Calculated properties

Task: estimate the PBEsol result for Sr3Ca3As4Bi2 (P-62m).
Answer: calculated electronic band gap 0.00 eV

Task: estimate the SCAN result for Cr2Ir (Cmcm, #63).
Answer: calculated electronic band gap 0.00 eV

Task: estimate the HSE06 result for Ba3SrPd2O6 (C2, #5).
Answer: calculated electronic band gap 1.91 eV

Q: What does r2SCAN give for MgZnSSe (Pm, #6) (biaxial ε_∥ = +0.8%, (001) plane)?
A: The calculated electronic band gap is 2.60 eV.

Task: estimate the AM05 result for TiW3S6Se2 (R-3m, #166).
Answer: calculated electronic band gap 0.00 eV

Q: What does rMS-RPBEl give for Hf4C3N (Cmmm, #65)?
A: The calculated electronic band gap is 0.00 eV.

Q: What does PBEsol give for BeHg4Te5 (I-4, #82)?
A: The calculated electronic band gap is 0.00 eV.

Q: What does DD-RSH-CAM give for 36H-SiC (P3m1, #156) (+2.25% [0001]/[11-20] shear strain)?
A: The calculated electronic band gap is 2.78 eV.
Experimentally, unstrained SiC (4H, P63mc) has a band gap of 3.26 eV (300 K).

Q: What does r2SCAN give for Sr2HfBiO6 (P21/c, #14)?
A: The calculated electronic band gap is 0.00 eV.

Q: What does HSE03 give for HfTaS2Te2 (P3m1, #156)?
A: The calculated electronic band gap is 0.00 eV.

Q: What does HSE06+D3(BJ) give for TiSnPtS6 (R3, #146)?
A: The calculated electronic band gap is 1.43 eV.

Task: estimate the r2SCAN result for Ga2Al2NSb3 (Cm, #8).
Answer: calculated electronic band gap 0.00 eV

Task: estimate the HSE06 result for PbTiP2O8 (C2/m, #12).
Answer: calculated electronic band gap 4.16 eV

Task: estimate the PBEsol result for Ba2Sc2O5 (Pbam, #55) (pressure: 6 GPa).
Answer: calculated electronic band gap 2.85 eV

Q: What does GLLB-SC give for Ga7AlTe2Se6 (P3m1, #156) (uniaxial [1-100] strain of -2%)?
A: The calculated electronic band gap is 1.17 eV.

Q: What does r2SCAN give for ordered Si2.5Sn1.5C (Cm, #8) (uniaxial [010] strain of +2%)?
A: The calculated electronic band gap is 0.00 eV.

Q: What does r2SCAN give for A15 Ti3Ir (+2.25% strain along [110], no Poisson relaxation)?
A: The calculated electronic band gap is 0.00 eV.
In experiments on unstrained Ti3Ir (Pm-3n), the band gap is 0 eV (a metal, no gap).

Task: estimate the MVS result for LuIrFeB2 (I-4m2, #119).
Answer: calculated electronic band gap 0.00 eV

Q: What does HSE06 give for Be2SnGePAs3 (P1) (on the lattice of Be2SnPbPAs3)?
A: The calculated electronic band gap is 1.36 eV.

Task: estimate the HSE06 result for MgLa3Ru (Pm-3m, #221) (with the lattice vectors of MgLa3Fe).
Answer: calculated electronic band gap 0.00 eV

Task: estimate the HSE06 result for YLuAl2O6 (P-3m1).
Answer: calculated electronic band gap 5.31 eV

Q: What does HLE17 give for Sr5N2Se2 (C2/m, #12)?
A: The calculated electronic band gap is 1.58 eV.

Task: estimate the DD-r2SCANH result for C2H8FN4O4P (Cc, #9).
Answer: calculated electronic band gap 9.31 eV

Task: estimate the HSE06 result for Au8In3Sn (R3m, #160).
Answer: calculated electronic band gap 0.00 eV